Calculated properties

* PbZnF6 (R-3): HSE computed energy band gap 4.13 eV
* NiCo₃ (P6₃/mmc): GGA-PBE formation energy from the elements -0.03 eV atom⁻¹
* Bi₃AgS₅ (C2/m): r2SCAN+D4 computed E_g (direct) 0.77 eV; vs experimental value: band gap 0.6 eV (polycrystal, 295 K, diffuse reflectance absorption edge)
* Mn₂YLiS₄ (P2/m): r²SCAN computed E_g (direct) 0.99 eV
* Y₂Lu₃P₄ (R3̄m): GGA-PBE formation energy from the elements -1.41 eV atom⁻¹
* CoLiO₂ (Pna2₁): r2SCAN+U site magnetic moment (max.) 2.76 μ_B, magnetization 0.00 T, min(E_non-FM) − E_FM -146.6 meV per magnetic atom
* Ta5Cu3Si5 (Cm): GGA-PBE ρ 10.85 g/cm³, formation energy ΔE_cp relative to the most competing phases 113 meV/atom, atomization energy per atom 6.04 eV atom⁻¹, density of states at the Fermi level 0.39 per eV per atom
* HfLuS₂ (P6₃/mmc): GGA-PBE ρ 9.39 g/cm³, formation energy ΔE_cp relative to the most competing phases 85 meV/atom, atomization energy per atom 5.75 eV atom⁻¹, density of states at the Fermi level 0.44 per eV per atom
* BaCo₂As₂O₈ (R3̄): r²SCAN formation energy from the elements -1.74 eV atom⁻¹
* NaScCl3 (Fddd): r²SCAN magnetization M 0.00 μB per atom
* SnHfBa₂O₆ (P4/mmm), gap: HSE06: the Bethe-Salpeter equation (on r2SCAN's bands, from HSE06's gap) energy of the lowest optically active exciton (with E_g from HSE06) 5.10 eV
* PtScGe (P6̄m2): r²SCAN V/N 17.3 Å³/atom
* Li4FeO5 (P-1): r²SCAN V/N 8.3 Å³/atom
* K₃P (P6₃/mmc): r²SCAN ρ 1.76 g/cm³, formation energy ΔE_cp relative to the most competing phases -47 meV/atom, atomization energy per atom 1.83 eV atom⁻¹
* Co₅Ta₂ScB₂ (P4/mbm): r²SCAN formation energy from the elements -0.36 eV atom⁻¹
* Li₆PN (R3̄m): HSE computed energy band gap 1.89 eV
* Lu₂O₂Te (P3̄m1): HSE computed energy band gap 1.05 eV
* OsLiO₃ (Pnna): r²SCAN magnetization M 0.00 μB per atom
* zinc-blende AlAs (F4̄3m), start: r²SCAN: GW (G0W0@r2SCAN) computed energy band gap 2.51 eV; vs experimental value: band gap 2.16 eV
* PbSrS₂ (P4/mmm): HSE computed energy band gap 1.34 eV
* CaRbCsBr₂Cl₂ (Cmcm): r²SCAN V/N 36.6 Å³/atom
* UGeTe (I4/mmm): r²SCAN V/N 25.6 Å³/atom; vs experimental value: volume 24.73 Å³/atom (diffraction)
* Al₃K₄Si₃O₁₂Br (P4̄3n): r²SCAN formation energy from the elements -2.93 eV atom⁻¹
* TaCuRb₂Se₄ (Fddd): r2SCAN+rVV10 computed energy band gap 2.24 eV
* Ca2ZrO4 (Pbam): r²SCAN ρ 4.22 g/cm³, formation energy ΔE_cp relative to the most competing phases -7 meV/atom, atomization energy per atom 6.53 eV atom⁻¹
* Ag₆RbSb₃ (Cm): GGA-PBEsol magnetization M 0.00 μB per atom
* InPd₂Na₂ (C2/c): r²SCAN ρ 5.60 g/cm³, atomization energy per atom 2.82 eV atom⁻¹, density of states at the Fermi level 0.34 per eV per atom
* monoclinic Dy₂O₃ (C2/m), compare: structure: PBEsol against the same structure PBEsol total energy minus that of the lower structure in the attempt's report 24 meV/atom
* ScHCl₂ (P6₃/mmc): derived from G0W0 with the Bethe-Salpeter equation (from r2SCAN) computed abs(E_g,opt − 4.4 eV) 0.04 eV
* CuKAsO₄ (I4̄): HSE computed E_g (direct) 3.67 eV, ρ 3.70 g/cm³
* RbCu3O4 (P4/mmm): HSE computed energy band gap 2.30 eV
* RbPO2F2 (Pnma): r²SCAN ρ 3.08 g/cm³, formation energy ΔE_cp relative to the most competing phases -1 meV/atom, atomization energy per atom 4.64 eV atom⁻¹